Computed values

| Formula | Space group | System | Theory | Remark | Result | expt. |
|---|---|---|---|---|---|---|
| rhombohedral HfS2 | R-3m, no. 166 | +1% uniaxial strain along [0001] | HSE06+D3 | - | cell volume per atom 23.4 A^3/atom | - |
| AlB5Sb5As | Pm | - | r2SCAN | - | volumetric mass density 5.569 g/cm3; average nearest-neighbour interatomic distance 2.241 Å; lattice parameter a 6.559 Å; b-axis lattice constant 3.760 Å; unit-cell parameter c 9.249 Å; ∠(a, c) of the conventional cell 90.44 deg | - |
| trigonal Ag2GeSTe2 | P3m1, no. 156 | - | r2SCAN+SOC | - | cell volume per atom 22.8 A^3/atom | - |
| monoclinic Ge2BiGaTe5 | Cm, no. 8 | on the lattice of Ge2BiSbTe5 | MACE-MPA-0 (machine-learned potential) | - | min. optical phonon freq. at Γ (imag. as negative) -106.3 cm^-1 | - |
| trigonal Sn2AuCo2 | P3m1, no. 156 | at 3 GPa | PBEsol | - | total magnetic moment per atom 0.08 μB per atom | - |
| alpha-WO3 | P4/ncc, no. 130 | - | EV93 | - | calculated band-gap energy 1.42 eV | WO3 (P21/c): band gap 2.7 eV |
| monoclinic TaRbOI4 | C2, no. 5 | - | PBEsol | doubtful: it includes the strain energy of another functional's geometry | ΔEf -1.42 eV/atom | - |
| orthorhombic AuKRbAs | Ama2, no. 40 | - | HSE06 | - | lattice parameter a 6.470 Å; b-axis lattice constant 7.687 Å; unit-cell parameter c 10.30 Å; volumetric mass density 5.142 g/cm3; average nearest-neighbour interatomic distance 2.983 Å | - |
| tetragonal SnAg2BeS4 | I-42m, no. 121 | - | LDA | - | cell volume per atom 19.9 A^3/atom | - |
| rhombohedral ZnCd4STe4 | R3m, no. 160 | - | PBEsol | doubtful: the gap is so narrow that the bands may be inverted | hole conductivity effective mass (directional harmonic mean) 0.128 m_0 | - |
| baddeleyite-type NbNO | P21/c, no. 14 | +0.5% biaxial strain in the (010) plane | r2SCAN | - | lattice parameter a 5.007 Å; b-axis lattice constant 5.023 Å; unit-cell parameter c 5.222 Å; volumetric mass density 6.307 g/cm3; average nearest-neighbour interatomic distance 2.006 Å; shortest N–X distance (X in the first shell) 2.045 Å | NbNO (P21/c): a = 4.97, b = 5.033, c = 5.193 Å (298 K, X-ray diffraction, on the paper's own axes) |
| D019 WCo3 | P63/mmc | -3% biaxial strain in the (0001) plane, other dimensions held | r2SCAN+rVV10 | - | total magnetic moment per atom 0.36 μB per atom | - |
| tetragonal Ag2Ti | P4/nmm, no. 129 | - | PET-OMat-S (machine-learned potential) | - | ΔEf -0.05 eV/atom | - |
| WZ InP | - | +1.5% uniaxial strain along [1-100], other dimensions held | Vashishta (force field) | without LO-TO splitting | maximum zone-center phonon frequency (no LO-TO splitting) 351 cm^-1 | unstrained InP (zinc blende, F-43m): highest zone-centre phonon 302 cm⁻¹ (confocal micro-Raman) |
| tetragonal BiLi3S4 | I-42m, no. 121 | - | HSE06 | - | calculated minimum direct band gap 2.188 eV; hole conductivity effective mass (directional harmonic mean) 0.669 m_0; shear modulus (VRH average) 13.71 GPa; Hill Young's modulus EH 35.65 GPa; single-crystal elastic constant C11 39.25 GPa; single-crystal elastic constant C12 23.80 GPa | - |
| triclinic ScLu3S8 | P1, no. 1 | - | r2SCAN | - | electron band mass 0.46 m_0 | - |